Simulation summary

Y2CoRh2Ge [C2/m] by BEEF-vdW => mean atomic volume 17.5 Å³ per atom
Rb2CaThO4 [P2/m] by optB86b-vdW => calculated VBM–CBM gap 3.21 eV
γ-caesium lead iodide, +1% biaxial strain in the (001) plane by HSE => lowest zone-center optical phonon frequency (negative if imaginary) 14.66 cm⁻¹
MgHgZn2Se4 [I-42m] by r²SCAN => conduction-band effective mass 0.13 m_e
Sc3In2YN6 [P-3m1] by r²SCAN => formation energy from the elements -1.36 eV atom⁻¹
Pd2Ag2Al [Fmmm] by GGA-PBEsol => cell length a 4.073 Å, b-axis length 4.082 Å, unit-cell edge length c 18.20 Å, D_calc 10.00 g/cm^3, mean distance to the closest neighbouring atom 2.677 Å, mean separation ⟨d⟩ between aluminum and its 12 closest neighbors 2.669 Å
Ba2SnSbO6 [Fm-3m] by vdW-DF-cx => electronic DOS in a window of about ±0.2 eV centered on the Fermi energy 0.089 states/eV per atom
Rb3NaAuICl2 [Pm], +1.5% shear strain between [100] and [010] by MVS => calculated VBM–CBM gap 2.96 eV
orthorhombic lanthanum orthotantalate, +2% uniaxial strain along [010] by GGA-PBEsol => mean atomic volume 13.7 Å³ per atom; vs measured: unstrained LaTaO4 (Cmc21): volume 13.63 Å³/atom (diffraction)
Y2ZnTiO6 [R-3] by r²SCAN (remark: without LO-TO splitting) => top zone-centre optical mode 728 cm⁻¹
RuCu3 [Pm-3m] by SevenNet-0 (machine-learned potential) => formation energy from the elements 0.27 eV atom⁻¹
Ca2Si3 [Immm] by r²SCAN+D3(BJ)-ATM => mean atomic volume 20.5 Å³ per atom